1. In5GaP5As (No. 25), neutral In vacancy defect (Vac_In) (site 3 of 5), 24-atom simulation cell: DFT-HSE06 calculated width of the largest electronic gap close to EF 0.937 eV, calculated HOMO-LUMO gap 0.000 eV
2. Na2HgSnSe4 (No. 82), substitutional Ga impurity at the Hg site (Ga_Hg), site fraction 1/4: DFT-HSE06 (remark: doubtful: it relaxed to a cell whose proportions differ from the given one's by over 8%) calculated width of the largest electronic gap close to EF 1.904 eV, calculated HOMO-LUMO gap 0.000 eV
3. In2Al5P2As5 (No. 160): AM05 calculated width of the largest electronic gap close to EF 0.903 eV, calculated HOMO-LUMO gap 0.903 eV
4. weberite-type Ag2ZnAlF7, substitutional Cd impurity at the Ag site (Cd_Ag) (8-fold site), site fraction 1/8: vdW-DF-C09 calculated width of the largest electronic gap close to EF 1.424 eV, calculated HOMO-LUMO gap 0.000 eV
5. InSb2S4F, Ge substituting for Sb (5-fold site) in a sheet, 1 in 8: HISS calculated width of the largest electronic gap close to EF 1.607 eV, calculated HOMO-LUMO gap 1.607 eV, cell spin magnetic moment 1 μB, largest local spin magnetic moment μ_spin 0.252 μB
6. ZrSn3S8 (No. 164), substitutional Se impurity at the S site (Se_S) (site 4 of 4), site fraction 1/24: r²SCAN+rVV10 calculated width of the largest electronic gap close to EF 1.334 eV, calculated HOMO-LUMO gap 1.334 eV
7. InGa7P6As2 (No. 8), substitutional Al impurity at the Ga site (Al_Ga) (site 4 of 7), with 7.14% aluminum: DFT-HSE06 calculated width of the largest electronic gap close to EF 1.938 eV, calculated HOMO-LUMO gap 1.938 eV
8. Li4Ca2MgSi2N6 (No. 12), substitutional In impurity at the Si site (In_Si), site fraction 1/4: DFT (LDA) calculated width of the largest electronic gap close to EF 2.961 eV, calculated HOMO-LUMO gap 0.000 eV
9. monoclinic gadolinia (No. 12): r²SCAN+SOC calculated width of the largest electronic gap close to EF 3.928 eV, calculated HOMO-LUMO gap 3.928 eV [lab value: optical gap 5.1 eV (roughly, at an unstated temperature, by electron energy-loss spectroscopy, on a thinned polycrystal)]
10. H2Cu3O2F4 (No. 14), neutral Cu vacancy defect (Vac_Cu) (site 2 of 2), 44-atom simulation cell: DFT-r2SCAN (remark: not the ground state) calculated width of the largest electronic gap close to EF 0.479 eV, calculated HOMO-LUMO gap 0.256 eV
11. LaAuOS (Cmme): DFT-PBEsol calculated width of the largest electronic gap close to EF 0.761 eV, calculated HOMO-LUMO gap 0.761 eV
12. NaBe4As3 (No. 123): DFT-HSE06 calculated width of the largest electronic gap close to EF 0.757 eV, calculated HOMO-LUMO gap 0.757 eV
13. orthorhombic mercury(II) oxide: B1WC calculated width of the largest electronic gap close to EF 2.402 eV, calculated HOMO-LUMO gap 2.402 eV [lab value: band gap 2.21 eV (300 K)]
14. Ga7As5Sb2 (P1): DFT-HSE06 calculated width of the largest electronic gap close to EF 0.766 eV, calculated HOMO-LUMO gap 0.766 eV
15. Ba3MnGe2O8 (P-3m1), neutral Ba vacancy (23-fold site), 28-atom cell: DFT (LDA) (remark: doubtful: the cell's symmetry or starting geometry may have kept it from a lower structure) calculated width of the largest electronic gap close to EF 0.524 eV, calculated HOMO-LUMO gap 0.000 eV
16. YSc3Al2N6 (No. 10), neutral Sc vacancy defect (Vac_Sc) (site 2 of 2), 24-atom simulation cell: AM05 calculated width of the largest electronic gap close to EF 0.672 eV, calculated HOMO-LUMO gap 0.000 eV
17. Nb4Co5Sb5 (I-4): DFT-HSE06 calculated width of the largest electronic gap close to EF 1.498 eV, calculated HOMO-LUMO gap 1.498 eV
18. HgZn2Te3 (No. 8), substitutional Br impurity at the Te site (Br_Te) (site 1 of 6), site fraction 1/18: BEEF-vdW calculated width of the largest electronic gap close to EF 0.466 eV, calculated HOMO-LUMO gap 0.000 eV
19. Mg2CdZnO4 (No. 156): LMBJ calculated width of the largest electronic gap close to EF 2.559 eV, calculated HOMO-LUMO gap 2.559 eV
20. BaYBSe4 (No. 11), substitutional Sr impurity at the Ba site (Sr_Ba), site fraction 1/8: AM05 calculated width of the largest electronic gap close to EF 1.331 eV, calculated HOMO-LUMO gap 1.331 eV
21. RbNa4I5 (No. 12), neutral I vacancy defect (Vac_I) (next to 4 Na and 2 Rb), 30-atom simulation cell: DFT-HSE06 calculated width of the largest electronic gap close to EF 3.409 eV, calculated HOMO-LUMO gap 0.415 eV, cell spin magnetic moment 1 μB, largest local spin magnetic moment μ_spin 0.038 μB
22. InGa4N5 (Cm): GW (G0W0@r²SCAN) calculated width of the largest electronic gap close to EF 2.144 eV, calculated HOMO-LUMO gap 2.144 eV [lab value: InGa4N5 (alloy, P63mc): band gap 2.58 eV (film, 51 nm, band-edge photoluminescence peak)]
23. stannite Cu2CdSnTe4: DFT (LDA) calculated width of the largest electronic gap close to EF 0.526 eV, calculated HOMO-LUMO gap 0.000 eV
24. PbSnSeTe (No. 25): LC-ωPBE+SOC calculated width of the largest electronic gap close to EF 2.748 eV, calculated HOMO-LUMO gap 2.748 eV